Simulation summary

Task: estimate the DFT-r2SCAN result for La2InO (Cmcm) (remark: the magnetic order is undecided).
Answer: total magnetic moment per atom 0.07 Bohr magnetons per atom

Q: What does AMSET without the carriers' screening of phonons (r2SCAN's bands fitted to HSE06's, with spin-orbit coupling) give for sphalerite-type cadmium telluride (temperature: 600, bands: hse06, carriers: electrons, doping: 19)?
A: The n-type Seebeck coefficient S (10¹⁹ cm⁻³, 600 K, AMSET) is -127 μV/K, the peak n-type thermoelectric power factor S²σ at 600 K from AMSET is 4.4 μW/(cm K²), the peak n-type thermoelectric power factor S²σ at 600 K along the most favorable axis, from AMSET is 4.4 μW/(cm K²), the thermoelectric power factor (PF) anisotropy ratio, best/worst axis, with electron doping optimised for the best axis (AMSET, T = 600 K) is 1.0 and the peak dimensionless figure of merit for electron carriers at 600 K with an assumed phonon thermal conductivity κph is 0.22.

Q: What does DFT-r2SCAN give for the (116) facet of SmNi2Ge2 (I4/mmm) (spin-unpolarized)?
A: The electron work function is 3.96 eV.

Q: What does DFT-r2SCAN give for CaNb2Ru3 (P4/mmm)?
A: The theoretical density is 8.49 g cm⁻³, the energy relative to competing phases is 9 meV/atom, the cohesive energy per atom is 5.88 eV/atom and the N(EF) is 0.32 per eV per atom.

Q: What does DFT-r2SCAN give for Ca2Ti3O8 (C2/m) (remark: without LO-TO splitting)?
A: The highest-frequency Γ mode without LO–TO splitting is 698 cm^-1.

Task: estimate the DFT-r2SCAN result for CuMnVO4 (Cmcm).
Answer: theoretical density 4.86 g cm⁻³, energy relative to competing phases 33 meV/atom and cohesive energy per atom 5.29 eV/atom

Q: What does DFT-r2SCAN give for the (111) facet of Mn2CoAl2B2 (Cmmm)?
A: The electron work function is 4.78 eV.

Task: estimate the r2SCAN, with independent particles result for Sc4Mg3Zn (P4/mmm).
Answer: imaginary refractive index k of the film at 365 nm 1.99 and n_film(365 nm) 1.44

Task: estimate the DFT-r2SCAN result for gadolinium hydroxide (Gd(OH)3) (P63/m).
Answer: theoretical electronic band gap 4.31 eV

Task: estimate the r2SCAN, from the optical spectrum result for Zr2N (P42/mnm).
Answer: ħω_p (Drude) 3.98 eV

Q: What does DFT-r2SCAN give for the (10-2) facet of cryolite-type sodium hexafluorochromate(III) (remark: perhaps lowered by a distortion)?
A: The E_surf is 0.52 J/m2.

Task: estimate the DFT-r2SCAN result for the (010) facet of Hf2ZrAlN (Cmcm).
Answer: E_surf 2.29 J/m2

Q: What does DFT-HSE06 give for SrTa2Sb2O9 (I4/mmm)?
A: The total magnetic moment per atom is 0.00 Bohr magnetons per atom.

Q: What does DFT-HSE06 give for chalcopyrite lithium aluminum telluride?
A: The theoretical Eg (direct) is 3.12 eV, the theoretical density is 4.00 g cm⁻³ and the energy relative to competing phases is -54 meV/atom.

Task: estimate the DFT-r2SCAN result for anticotunnite magnesium silicide.
Answer: mean atomic volume 19.4 A^3/atom
Experiment gives Mg2Si (Fm-3m) a volume of 21.22 Å³/atom (diffraction).

Q: What does DFT-HSE06 give for BaPo (Fm-3m)?
A: The lattice thermal conductivity along the a axis at 300 K from the Boltzmann transport equation with HSE06 is 4.96 W m-1 K-1, the HSE06 phonon thermal conductivity in the b direction at 300 K from Boltzmann transport theory is 4.96 W m-1 K-1, the lattice thermal conductivity along the c axis at 300 K (BTE, HSE06) is 4.96 W m-1 K-1, the mean free path above which phonons carry half of the heat at 300 K (Boltzmann transport, HSE06) is 28.4 nm, the mean lattice contribution to the thermal conductivity at 300 K with all elements monoisotopic (Boltzmann equation, HSE06) is 4.97 W m-1 K-1 and the four-phonon scattering fraction for heat-carrying phonons at 300 K (BTE, HSE06) is 19.3 %.

Q: What does DFT-r2SCAN give for Zn3Te2Se (Cc)?
A: The lattice thermal conductivity along the a axis at 300 K from the Boltzmann transport equation with r2SCAN is 10.84 W m-1 K-1, the κph(300 K) parallel to b from the Peierls–Boltzmann equation at the r²SCAN level is 9.80 W m-1 K-1, the lattice thermal conductivity κL in the c direction at 300 K from the phonon BTE with the r2SCAN functional is 10.91 W m-1 K-1, the Λ50 at 300 K (phonon BTE, r2SCAN) is 147.6 nm, the Tr(κL)/3 of the isotopically pure material at 300 K (BTE, r2SCAN functional) is 10.80 W m-1 K-1 and the four-phonon scattering rate of heat-carrying phonons normalized to their total rate at 300 K (Boltzmann equation, r2SCAN functional) is 14.5 %.

Q: What does r2SCAN+rVV10 give for Mg2In2S5 (P-3m1)?
A: The total magnetic moment per atom is 0.00 Bohr magnetons per atom.

Q: What does G0W0 with spin-orbit coupling give for chalcopyrite magnesium silicon arsenide?
A: The theoretical electronic band gap is 2.08 eV.
Measurements on MgSiAs2 (I-42d) find an optical gap of 1.83 eV (at an unstated temperature).

Task: estimate the DFT-r2SCAN result for Ca3GeN3 (R-3).
Answer: mean atomic volume 16.1 A^3/atom

Task: estimate the DFT-r2SCAN result for ZrAuIn (P-62m).
Answer: total magnetic moment per atom 0.00 Bohr magnetons per atom

Task: estimate the r2SCAN, harmonic result for Sc2CuSe (Cmcm).
Answer: softest optical mode frequency at the Γ point (r2SCAN, negative for an unstable mode) 75 cm^-1, frequency of the top phonon branch at Γ at the r2SCAN level, ignoring LO-TO splitting 255 cm^-1, lowest cell-doubling phonon frequency (r2SCAN, negative if imaginary) 35 cm^-1, frequency of the most unstable phonon mode from r2SCAN (negative, or 0 if all modes are stable) 0 cm^-1, r²SCAN maximum phonon frequency ω_max 256 cm^-1 and r²SCAN mean phonon frequency 163 cm^-1

Task: estimate the DFT-r2SCAN result for the (104) surface of ErRh2Si2 (I4/mmm).
Answer: E_surf 1.83 J/m2

Q: What does r2SCANh give for MgZrO3 (R-3)?
A: The high-frequency relative permittivity is 3.72, the lowest optical phonon frequency at Γ is 178 cm^-1 and the top of the phonon spectrum at Γ with the LO–TO correction applied is 750 cm^-1.